{"compound": "CuBiBr2I2", "space_group": "P2/m", "system": "at 1.5 GPa", "method": "r2SCAN+D3(BJ)", "calculated direct band gap [eV]": 0.599}
{"compound": "HfTa₂MoC₄", "space_group": "R3m, #160", "method": "DFT-PBEsol", "ΔHf [eV/atom]": -0.60}
{"compound": "ordered PtS₀.₅Se₁.₅", "system": "atomically thin sheet, -1% biaxial strain in its plane", "method": "DFT (LDA)", "remark": "doubtful", "E_vac − E_VBM [eV]": 5.60}
{"compound": "MnFe₆Pt", "space_group": "P4/mmm, #123", "system": "+1% uniaxial strain along [110]", "method": "r2SCAN+rVV10", "calculated electronic band gap [eV]": 0.00}
{"compound": "β-zinc pyrovanadate", "space_group": "C2/m, #12", "system": "-2.4% uniaxial strain along [100]", "method": "MACE-MPA-0+D3(BJ) (machine-learned potential)", "average volume per atom [Å3/atom]": 12.4, "expt.": "unstrained Zn2V2O7 (C2/m): volume 12.71 Å³/atom (diffraction)"}
{"compound": "ordered Mg₀.₅Zn₀.₅O", "space_group": "P3m1, #156", "method": "SevenNet-l3i5 (machine-learned potential)", "average volume per atom [Å3/atom]": 12.3}
{"compound": "Ga₂AlPAs₂", "space_group": "I-4m2, #119", "method": "PET-MAD-S 1.6 (machine-learned potential)", "Hill shear modulus [GPa]": 42.57, "Young's modulus E in the Hill approximation [GPa]": 106.0, "elastic stiffness coefficient c11 [GPa]": 134.9, "elastic stiffness coefficient c12 [GPa]": 23.02, "elastic stiffness coefficient c13 [GPa]": 50.12, "elastic stiffness coefficient c33 [GPa]": 108.9}
{"compound": "BaRhAgIn2", "space_group": "I4mm", "method": "SevenNet-0 (machine-learned potential)", "remark": "doubtful: it relaxed to a cell whose proportions differ from the given one's by over 8%", "softest optical mode frequency at q = 0 (negative if unstable) [cm-1]": 50.37}
{"compound": "cubic manganese hexafluorozirconate", "method": "DFT-PBE", "Hill shear modulus [GPa]": 24.48, "Young's modulus E in the Hill approximation [GPa]": 65.72, "elastic stiffness coefficient c11 [GPa]": 149.0, "elastic stiffness coefficient c12 [GPa]": 29.88, "elastic stiffness coefficient c44 [GPa]": 12.15, "largest on-site spin moment [μ_B]": 4.220}
{"compound": "CaMg₄Yb", "space_group": "P-6m2, #187", "method": "PET-OMat-S (machine-learned potential)", "Hill shear modulus [GPa]": 19.58, "Young's modulus E in the Hill approximation [GPa]": 49.47, "elastic stiffness coefficient c11 [GPa]": 63.41, "elastic stiffness coefficient c12 [GPa]": 22.75, "elastic stiffness coefficient c13 [GPa]": 20.02, "elastic stiffness coefficient c33 [GPa]": 61.15}
{"compound": "HfTiN", "space_group": "Pmn21", "system": "+3.6% uniaxial strain along [010]", "method": "DFT (r2SCAN)", "remark": "doubtful: the average over energy may be far from the value at the Fermi level itself, and can even change the other way", "average DOS within approximately ±0.2 eV of the Fermi level [states/eV per atom]": 0.446}
{"compound": "WTeO₃Se₃", "space_group": "Cmm2, #35", "system": "at 3 GPa", "method": "DFT (LDA)", "lattice parameter a [Å]": 7.639, "lattice parameter b [Å]": 9.237, "lattice parameter c [Å]": 5.285, "mass per unit volume [g/cm^3]": 5.311, "mean nearest-neighbour (NN) spacing [Å]": 2.095, "min. W–1NN distance [Å]": 1.725}
{"compound": "Tl2SnF6", "space_group": "P-3m1", "method": "CHGNet 0.3.0 (machine-learned potential)", "average volume per atom [Å3/atom]": 18.7}
{"compound": "MgGeZnO3", "space_group": "P3m1", "method": "MACE-MPA-0 (machine-learned potential)", "elastic stiffness coefficient c11 [GPa]": 88.60, "elastic stiffness coefficient c12 [GPa]": 127.1, "elastic stiffness coefficient c13 [GPa]": 47.27, "elastic stiffness coefficient c33 [GPa]": 148.8, "elastic stiffness coefficient c44 [GPa]": -47.78}
{"compound": "h-boron nitride", "system": "+1% uniaxial strain along [11-20]", "method": "DFT (LDA)", "E_strained − E_unstrained [meV/atom]": 2.318, "applied uniaxial stress (σ > 0 for tension) [GPa]": 8.640}
{"compound": "Sn2SeTe", "space_group": "R-3m", "system": "+4.5% uniaxial strain along [1-100]", "method": "DFT-PBE", "average volume per atom [Å3/atom]": 30.8}